Computed values

Compound	Space group	System	Theory	Remark	Result	measured
PbZnSeTe	R3m, #160	-	PBE+D3(BJ)	-	hole effective mass (harmonic mean over directions) 0.535 m_0	-
Sr2HfTiO6	Amm2	-	GGA-PBEsol	doubtful	hole effective mass (harmonic mean over directions) 1.338 m_0	-
SmY	P63/mmc	-	MACE-MPA-0 (machine-learned potential)	not the ground state	K_0 41 GPa	-
Na2PtZn	P4/mmm	-	GGA-PBEsol	-	volume per atom 19.1 Å³ per atom	-
InCu3O2	R-3m, #166	+1.2% biaxial strain in the (0001) plane	GGA-PBEsol	-	electronic DOS in a window of about ±0.2 eV centered on the Fermi energy 0.068 states/eV per atom; strain energy E_s 0.714 meV/atom; average in-plane stress (σ_xx + σ_yy)/2 (tensile > 0) 0.595 GPa	-
rock-salt PbSe	-	+0.8% biaxial strain in the (001) plane	PET-OMat-S (machine-learned potential)	-	volume per atom 30.5 Å³ per atom	unstrained PbSe (Fm-3m): volume = 28.45 Å³/atom (120 K, diffraction)
MoReS4	Pm, #6	-	DFT-LDA	-	electronic DOS in a window of about ±0.2 eV centered on the Fermi energy 0.469 states/eV per atom	-
MgCdZn2S4	P3m1, #156	-1% uniaxial strain along [0001]	GGA-PBE	-	lattice constant a 3.985 Å; c 12.93 Å; D_calc 3.695 g/cc; average nearest-neighbour interatomic distance 2.393 Å; minimum distance from Mg to its nearest neighbors 2.439 Å; distance from Mg to its farthest first-shell neighbor 2.457 Å	-
TaMoN2	P3m1	-	r²SCAN	-	electronic DOS in a window of about ±0.4 eV centered on the Fermi energy 0.345 states/eV per atom	-
monoclinic Na2CO3	-	+1.5% biaxial strain in the (001) plane, other dimensions held	GGA-PBE	without LO-TO splitting	ω_max(Γ) 1389 cm-1	Na2CO3 (C2/m): highest zone-centre phonon = 1425 cm⁻¹ (film, 80 K, infrared absorption)
Co3NiSi8	I4/mmm, #139	-	GGA-PBE	-	lattice constant a 5.387 Å; c 10.73 Å; D_calc 4.907 g/cc; average nearest-neighbour interatomic distance 2.325 Å; minimum distance from Co to its nearest neighbors 2.323 Å; distance from Co to its farthest first-shell neighbor 2.323 Å	-
SiSn	P63mc	-	GGA-PBEsol	-	Hill shear modulus 37.65 GPa; E_VRH 93.85 GPa; energy difference ΔE with respect to the P3m1 phase 12.01 meV/atom; ν_H 0.246; H_V (empirical estimate) 5.686 GPa; v_L (polycrystal) 4.970 km/s	-
14H-SiC	-	-1.2% biaxial strain in the (0001) plane	PET-MAD-S 1.6 (machine-learned potential)	-	volume per atom 10.1 Å³ per atom	unstrained SiC (P3m1): volume = 10.35 Å³/atom (diffraction)
CaVMn2O7	Pmmn, #59	-	PBE+U	-	volume per atom 13.3 Å³ per atom	-
C14 ScFe2	P6_3/mmc, #194	-	GGA-PBEsol	-	lattice constant a 4.824 Å; c 7.921 Å; D_calc 6.519 g/cc; average nearest-neighbour interatomic distance 2.543 Å; minimum distance from Fe to its nearest neighbors 2.392 Å; distance from Fe to its farthest first-shell neighbor 2.432 Å	a = 4.954, c = 8.104 Å (powder, energy-dispersive XRD at zero pressure)
spinel ZnAl2S4	-	-	PW91	-	volume per atom 18.3 Å³ per atom	volume = 17.88 Å³/atom (diffraction)
YCuOS	Pmm2	-	GGA-PBEsol	without LO-TO splitting	ω_max(Γ) 481 cm-1	-
4H-ZnS	P6_3mc, #186	-	GGA-PBE	-	volume per atom 20.2 Å³ per atom	volume = 19.81 Å³/atom (4-layer polytype, diffraction)
LaAgPb5	P4/mmm, #123	-	PET-OMAD-S (machine-learned potential)	-	min. optical phonon freq. at Γ (imag. as negative) 33.48 cm-1	-
SnSi6C7	R3m	-3% uniaxial strain along [1-100]	GGA-PBEsol	-	c 54.45 Å; D_calc 4.048 g/cc; average nearest-neighbour interatomic distance 1.890 Å; minimum distance from C to its nearest neighbors 1.839 Å; distance from C to its farthest first-shell neighbor 2.036 Å; mean transverse strain ε_trans 0.522 %	-
Ni3Cu3Sn2	Pm, #6	-	optB88-vdW	doubtful: it includes the strain energy of another functional's geometry	formation energy from the elements -0.06 eV per atom	-
CaPbTi2O6	P4mm	-	GGA-PBEsol	-	volume per atom 12.1 Å³ per atom	-
GaTe	-	2D sheet	HSE06@PBE	-	theoretical smallest direct gap 2.324 eV	-
PbBi2TiO6	R3, #146	-1% biaxial strain in the (0001) plane	MACE-MPA-0+D3(BJ) (machine-learned potential)	-	strain energy E_s 1.660 meV/atom; average in-plane stress (σ_xx + σ_yy)/2 (tensile > 0) -1.691 GPa	-
InTe	-	2D sheet, on the lattice of InSe	HSE06@PBE	-	theoretical smallest direct gap 2.515 eV	-
TiTa	P3m1, #156	at 6 GPa	EAM (force field)	-	volume per atom 16.9 Å³ per atom	-
open-framework Si (Si24)	Cmcm	-	GGA-PBE	-	Hill shear modulus 47.71 GPa; E_VRH 118.8 GPa; energy difference ΔE relative to the diamond-type (A4) structure 90.31 meV/atom; ν_H 0.245; H_V (empirical estimate) 7.205 GPa	Si (Fd-3m): shear modulus = 66.5 GPa, Young's modulus = 160 GPa (298 K), microindentation hardness = 11.28 GPa; Si (phase not stated): Poisson's ratio = 0.22 (isotropic average)
Co4BC	I422, #97	-	PET-OMat-S (machine-learned potential)	-	volume per atom 8.5 Å³ per atom	-
HfZr3N4	P-3m1, #164	P-3m1 order with 12% unlike pairs	PW91	doubtful: it includes the strain energy of another functional's geometry	formation energy from the elements -1.75 eV per atom	-
NbVSi2	Pmmm, #47	-	GGA-PBEsol	-	volume per atom 14.2 Å³ per atom	-
VNbCN	P3m1, #156	-	GGA-PBEsol	-	volume per atom 9.9 Å³ per atom	-
Na2SeO	P-6m2, #187	at 10 GPa	GGA-PBE	-	lattice constant a 4.030 Å; c 8.955 Å; D_calc 3.717 g/cc; average nearest-neighbour interatomic distance 2.270 Å; minimum distance from Se to its nearest neighbors 2.447 Å; distance from Se to its farthest first-shell neighbor 2.735 Å	-